DFT results

rock-salt GeSe (Fm-3m), at 2 GPa by rev-vdW-DF2 → cell volume per atom 21.7 A^3/atom [experiment: GeSe (Pnma) at ambient pressure: volume 22.91 Å³/atom (diffraction)]
Pt₄Au₃ (R3, rhombohedral) by PET-OMAD-S (machine-learned potential) → cell volume per atom 15.8 A^3/atom
LaPtGe (P6₃/mmc, hexagonal) by r2SCAN → cell volume per atom 23.0 A^3/atom
Ag2ZnF4 (I4/mmm) by LDA → cell volume per atom 12.9 A^3/atom
ordered Mg₀.₆Hg₀.₄Se₀.₂Te₀.₈ (R3m, rhombohedral) by PBEsol → cell volume per atom 32.4 A^3/atom
SnPd4In (Cmmm) by PET-OMat-S (machine-learned potential) → cell volume per atom 17.2 A^3/atom
AgLiIn₂Te₄ (P1, triclinic) by PET-OMat-S+D3(BJ) (machine-learned potential) → cell volume per atom 32.6 A^3/atom
Pd₂NiIn₄ (R-3m, rhombohedral) by r2SCAN → cell volume per atom 20.2 A^3/atom
ZrAg₆Al (P4/mmm, tetragonal) by HSE06 → cell volume per atom 18.1 A^3/atom
MnRu₃Al₂ (P4/mmm, tetragonal) by PBEsol (remark: not the ground state) → cell volume per atom 13.0 A^3/atom
Fe4Rh (I4/m) by PBEsol → cell volume per atom 11.8 A^3/atom
TiSiO4 (Cmmm) by vdW-DF3-opt1 → cell volume per atom 9.1 A^3/atom
Ta₃W₁₃ (Amm2, orthorhombic), at 2.5 GPa by PBEsol → cell volume per atom 15.9 A^3/atom
VPd6In (P4/mmm), at 10 GPa by PBEsol → cell volume per atom 14.1 A^3/atom
zinc tantalate (C2, monoclinic), +1.2% biaxial strain in the (001) plane by r2SCAN → cell volume per atom 12.6 A^3/atom [experiment: unstrained ZnTa2O6 (Pbcn): volume 11.32 Å³/atom (diffraction)]
argon (Fm-3m, cubic), at 2 GPa by rVV10 → cell volume per atom 28.2 A^3/atom
bismuth(III) fluoride (P6₃/mmc, hexagonal), at 7.5 GPa by r2SCAN → cell volume per atom 12.3 A^3/atom [experiment: BiF3 (Fm-3m) at ambient pressure: volume 12.10 Å³/atom (295 K, diffraction)]
Ir₂Pt₇ (P-31m, trigonal) by MACE-MPA-0 (machine-learned potential) → cell volume per atom 15.3 A^3/atom
C₁₂H₈O₂S (C2/c, monoclinic) by HSE06+D3 → cell volume per atom 10.5 A^3/atom [experiment: volume 10.61 Å³/atom (173 K, diffraction)]
Ba₂IrPtSe₆ (Fm-3m, cubic) by MS0 → cell volume per atom 25.4 A^3/atom
RuP4 (C2221) by optB88-vdW → cell volume per atom 16.1 A^3/atom [experiment: RuP4 (P-1): volume 15.44 Å³/atom (diffraction)]
CaAu2Se2 (P-3m1) by r2SCAN → cell volume per atom 24.5 A^3/atom
NiCu₅ (Cmmm, orthorhombic), at 5 GPa by HSE06 → cell volume per atom 11.3 A^3/atom
ScNb3C2P2 (P3m1) by PBEsol → cell volume per atom 13.6 A^3/atom
Cs2Na2HfSe4 (C222) by AM05 → cell volume per atom 38.0 A^3/atom
CBrN (I4mm), at 4 GPa by PBEsol+D3(BJ) → cell volume per atom 18.5 A^3/atom
ordered Ba₀.₅Sr₀.₅O₂ (C2/m, monoclinic), at 16 GPa by PBEsol → cell volume per atom 13.0 A^3/atom
Cd₂GeSe₄ (Ama2, orthorhombic) by MACE-MPA-0 (machine-learned potential) → cell volume per atom 29.1 A^3/atom
MnFe6Al5 (Cmmm) by MACE-MPA-0 (machine-learned potential) → cell volume per atom 11.8 A^3/atom
Zr₅Te₄ (I4/m, tetragonal), +1.6% biaxial strain in the (001) plane by SevenNet-0 (machine-learned potential) → cell volume per atom 26.1 A^3/atom [experiment: unstrained Zr5Te4 (I4/m): volume 24.74 Å³/atom (293 K, diffraction)]
ordered Mg₀.₂₅Hg₀.₇₅S₀.₆₂₅Se₀.₃₇₅ (P3m1, trigonal) by r2SCAN → cell volume per atom 26.5 A^3/atom
MoAgCl₆ (R-3, rhombohedral), -1% uniaxial strain along [1-100] by r2SCAN → cell volume per atom 23.7 A^3/atom